compound  symmetry  method  atomic volume [Å3/atom]  experiment
fcc palladium  -  PBE  15.3  volume = 14.71 Å³/atom (diffraction)
GaB2N2P  P3m1, #156  rev-vdW-DF2  9.5  -